C6H15Cu6NS5 (P-1): theory against experiment

Volume: calculated: r2SCAN+rVV10 11.39 Å³/atom | experiment: 12.21 Å³/atom (293 K, diffraction)